{"compound": "ThMn₂B₂", "space_group": "I4/mmm", "method": "DFT-r2SCAN", "maximum magnetic moment on an individual atom [μB]": 2.08, "μ0M [T]": 0.66, "Fermi-level spin polarization magnitude [%]": 50, "ferromagnetic stabilization energy relative to the lowest competing magnetic order [meV per magnetic atom]": 6}
{"compound": "CuMnO₃", "space_group": "P-1", "method": "r²SCAN+U", "maximum magnetic moment on an individual atom [μB]": 2.60, "μ0M [T]": 0.48}
{"compound": "Na₂GeVO₅", "space_group": "P4/nmm", "method": "DFT-HSE06", "maximum magnetic moment on an individual atom [μB]": 0.71, "μ0M [T]": 0.00, "ferromagnetic stabilization energy relative to the lowest competing magnetic order [meV per magnetic atom]": -1}
{"compound": "Mg₂MnPI₃", "space_group": "P3m1", "method": "r²SCAN+rVV10", "maximum magnetic moment on an individual atom [μB]": 3.88, "μ0M [T]": 0.00, "ferromagnetic stabilization energy relative to the lowest competing magnetic order [meV per magnetic atom]": -400.6}
{"compound": "C15 LuFe2", "space_group": "Fd-3m", "method": "DFT-PBE", "maximum magnetic moment on an individual atom [μB]": 1.83, "μ0M [T]": 0.78, "Fermi-level spin polarization magnitude [%]": 28, "ferromagnetic stabilization energy relative to the lowest competing magnetic order [meV per magnetic atom]": 86, "experiment": "ordered moment 1.67 μB (for Fe, polarized neutron scattering), saturation moment per atom 0.967 μB"}
{"compound": "MnCrO₄", "space_group": "Cmcm", "method": "DFT-r2SCAN", "maximum magnetic moment on an individual atom [μB]": 3.79, "μ0M [T]": 0.00, "ferromagnetic stabilization energy relative to the lowest competing magnetic order [meV per magnetic atom]": -1, "experiment": "Mn0.5Cr0.5O2 (alloy, orthorhombically distorted rutile, CaCl2 type, Pnnm): saturation moment per atom 0.107 μB"}
{"compound": "RbAgTiF7", "space_group": "P21", "method": "r²SCAN+U", "maximum magnetic moment on an individual atom [μB]": 0.40, "μ0M [T]": 0.00, "ferromagnetic stabilization energy relative to the lowest competing magnetic order [meV per magnetic atom]": -54}
{"compound": "TiAuGa", "space_group": "P6₃/mmc", "method": "DFT-r2SCAN", "maximum magnetic moment on an individual atom [μB]": 0.93, "μ0M [T]": 0.00, "Fermi-level spin polarization magnitude [%]": 0.0, "ferromagnetic stabilization energy relative to the lowest competing magnetic order [meV per magnetic atom]": -21}
{"compound": "WMoCl₆", "space_group": "P2/c", "method": "r²SCAN+U+rVV10", "maximum magnetic moment on an individual atom [μB]": 2.13, "μ0M [T]": 0.00, "ferromagnetic stabilization energy relative to the lowest competing magnetic order [meV per magnetic atom]": -28}
{"compound": "ZnMnS₂", "space_group": "P3m1", "method": "HSE06+D3", "maximum magnetic moment on an individual atom [μB]": 4.22, "μ0M [T]": 0.00, "ferromagnetic stabilization energy relative to the lowest competing magnetic order [meV per magnetic atom]": -101}
{"compound": "LiMn₃O₄", "space_group": "C2/m", "method": "r²SCAN+U", "maximum magnetic moment on an individual atom [μB]": 4.20, "μ0M [T]": 0.07, "Fermi-level spin polarization magnitude [%]": 2, "ferromagnetic stabilization energy relative to the lowest competing magnetic order [meV per magnetic atom]": -39}
{"compound": "EuBeF₄", "space_group": "I4₁/a", "method": "r²SCAN+rVV10", "maximum magnetic moment on an individual atom [μB]": 6.79, "μ0M [T]": 1.12, "ferromagnetic stabilization energy relative to the lowest competing magnetic order [meV per magnetic atom]": 1}